Calculated properties

La2Y2O (lanthanum yttrium oxide) (No. 123) was studied in r2SCAN+rVV10, where its γ (most stable face and termination) equals 1.05 J/m2 and its work function Φ for the most stable facet and termination equals 2.96 eV. Within r2SCAN meta-GGA, EuGe2-type CaSi2 (P-3m1) is found to have a volume of 21.4 Å³/atom. In the lab, it shows a volume of 22.25 Å³/atom (diffraction). The (100) surface of Sc3Al5O12 (Ia-3d) was studied in r2SCAN meta-GGA (remark: may be polar), where its surface energy γ equals 2.57 J/m2. NaSrSb (Pnma) was studied in HSE06 hybrid DFT, where its computed smallest direct gap equals 1.75 eV and its computed E_gap with SO coupling equals 1.55 eV. Within r2SCAN meta-GGA, the (0001) surface of Li5Cu2Ge2 (P-3m1) is found to have a non-dissociative H2O adsorption energy with the r2SCAN functional of -0.58 eV. L12 Pd3Sn (No. 221) was studied in DFT-LDA, where its bulk modulus equals 197 GPa. The (20-1) surface plane of Ca-Mg-Al compound CaMg11Al (No. 12) was studied in r2SCAN meta-GGA, where its surface energy γ equals 0.78 J/m2. Within DFT-LDA, InZr6N4 (indium zirconium nitride) (No. 63) is found to have a shear modulus of 100 GPa and an elastic modulus of 256 GPa. D019 Ti3Ga (No. 194) was studied in r2SCAN meta-GGA, where its ρ_calc equals 5.46 g/cm³, its E_coh per atom equals 4.57 eV atom⁻¹ and its D(E_F) equals 0.424 per eV per atom. α-quartz GeO2 (No. 152) (no spin) was studied in r2SCAN meta-GGA, where its volume equals 13.6 Å³/atom. Experimentally, GeO2 (P3121) has a volume of 13.54 Å³/atom (298 K, diffraction). Ba3V2O7 (barium vanadium oxide) (No. 139) was studied in r2SCAN+rVV10, where its volume equals 13.6 Å³/atom. Within r2SCAN meta-GGA, the (112) surface of La3Au4In7 (C2/m) (remark: on (112), N next to In and La, H to Au and La) is found to have an adsorption energy ΔE_ads of NH3 dissociated into neighboring fragments, calculated with r2SCAN of -0.47 eV.